Nb2BaTe4 in Pbcm, #57 by HSE → ΔEf -0.9 eV/atom
barium tellurite in P41, #76 by r²SCAN → K0 29 GPa
Co4Nb2O9 in P-3c1 by r2SCAN+U → K0 174 GPa [measured: bulk modulus = 158.2 GPa (equation-of-state fit to high-pressure cell volumes)]
Al7Zn2Cu2Li in P4/mmm, #123, spin-orbit: if heavy by phonons alone in r2SCAN, at 300 K → intrinsic (phonon-limited) resistivity ρe-ph at T = 300 K (r²SCAN plus SOC correction, if any) 7.74 μΩ cm, electronic mean free path ℓ at T = 300 K from r²SCAN, with any spin–orbit coupling correction included 11.9 nm